Computed values

SevenNet-l3i5 (machine-learned potential) predicts that ordered HgS0.2Se0.2Te0.6 (space group R3m, No. 160) has a mean atomic volume of 33.8 Å3/atom.
rSCAN gives LiLaSTe (space group P3m1, trigonal) a mean atomic volume of 29.7 Å3/atom.
DFT (PBEsol) predicts that HfMo<sub>2</sub>Si<sub>2</sub>C<sub>5</sub> (space group P3m1, trigonal) has a mean atomic volume of 12.2 Å3/atom.
optB86b-vdW predicts that Al6P2As3Sb (space group P3m1) has a mean atomic volume of 23.3 Å3/atom.
BEEF-vdW gives TiTaWAl (space group P4mm, tetragonal) a mean atomic volume of 16.6 Å3/atom.
DFT (PBEsol) predicts that Si3Se4 (space group C2/m) has a mean atomic volume of 20.4 Å3/atom.
DFT-LDA gives zinc blende magnesium selenide (space group F-43m, cubic) a mean atomic volume of 25.4 Å3/atom.
GFN1-xTB (tight binding) gives Sn<sub>2</sub>Si<sub>2</sub>CGe<sub>3</sub> (space group Amm2, orthorhombic) a mean atomic volume of 21.9 Å3/atom.
MACE-MPA-0 (machine-learned potential) gives LaAuZnGa<sub>2</sub> (space group I-4m2, tetragonal) a mean atomic volume of 20.7 Å3/atom.
AM05 gives Sr<sub>2</sub>Ca<sub>2</sub>Bi<sub>2</sub>S (space group I4/mmm, tetragonal) (-1.5% uniaxial strain along [001]) a mean atomic volume of 33.0 Å3/atom.
PET-OMAD-S (machine-learned potential) gives Sr<sub>3</sub>CaAu<sub>2</sub>Sb<sub>2</sub> (space group P-4m2, tetragonal) a mean atomic volume of 28.1 Å3/atom.
DFT (PBEsol) predicts that ZrAl<sub>2</sub>Si (space group I4/mmm, tetragonal) has a mean atomic volume of 16.4 Å3/atom.
r2SCAN+D3(BJ)-ATM predicts that MgHfIrAl (space group F-43m) has a mean atomic volume of 16.1 Å3/atom.
HSE06 hybrid DFT gives Sc<sub>2</sub>InAlN<sub>4</sub> (space group P4mm, tetragonal) a mean atomic volume of 11.0 Å3/atom.
r2SCAN meta-GGA predicts that Ru<sub>2</sub>IrAg (space group Pmmm, orthorhombic) has a mean atomic volume of 14.6 Å3/atom.
mBEEF predicts that AgTlSe<sub>2</sub> (space group R-3m, rhombohedral) (+1.2% biaxial strain in the (11-20) plane) has a mean atomic volume of 23.7 Å3/atom. Measurements on unstrained AgTlSe2 (P-31m) find a volume of 28.01 Å³/atom (diffraction).
DFT (PBEsol) predicts that K<sub>2</sub>Li<sub>2</sub>Cd<sub>2</sub>Se<sub>3</sub>S (space group C2, monoclinic) has a mean atomic volume of 24.5 Å3/atom.
r2SCAN meta-GGA predicts that HfTiB<sub>4</sub> (space group Pmmm, orthorhombic) has a mean atomic volume of 9.2 Å3/atom.
HSE06 hybrid DFT predicts that SrLaO<sub>4</sub> (space group Cm, monoclinic) (+1.5% biaxial strain in the (100) plane) has a mean atomic volume of 16.8 Å3/atom.
PET-MAD-S 1.6 (machine-learned potential) predicts that MoP (space group Cmcm) has a mean atomic volume of 13.8 Å3/atom. In experiments on MoP (P-6m2), the volume is 14.35 Å³/atom (diffraction).
r2SCAN meta-GGA gives Ni<sub>2</sub>SnSb (space group P-6m2, hexagonal) a mean atomic volume of 17.0 Å3/atom.
DFT-LDA gives SiO2 (space group C2) (+0.75% uniaxial strain along [100]) a mean atomic volume of 16.4 Å3/atom. When unstrained SiO2 (P3221) is measured, the volume is 12.55 Å³/atom (diffraction).
PET-OMat-S (machine-learned potential) predicts that α-iron disilicide has a mean atomic volume of 12.5 Å3/atom. Measurements on it find a volume of 12.88 Å³/atom (diffraction).
r2SCAN meta-GGA gives MgCdCuInSe<sub>4</sub> (space group Cm, monoclinic) a mean atomic volume of 26.1 Å3/atom.